Simulation summary

[PET-OMATPES (a learned potential that was trained on r2SCAN), at its own relaxed structure and not DFT's] Au3Y in #59: volume per atom = 19.9 Å³ per atom
[LAK] YBCO (Ba2YCu3O7): volume per atom = 13.8 Å³ per atom; vs experimental value: volume = 13.24 Å³/atom (diffraction)
[GGA-PBEsol] Au (gold) in #225: volume per atom = 17.0 Å³ per atom; vs experimental value: volume = 16.96 Å³/atom (diffraction)
[r2SCAN+rVV10] α-gallium(III) arsenate: volume per atom = 13.3 Å³ per atom; vs experimental value: volume = 13.61 Å³/atom (173 K, diffraction)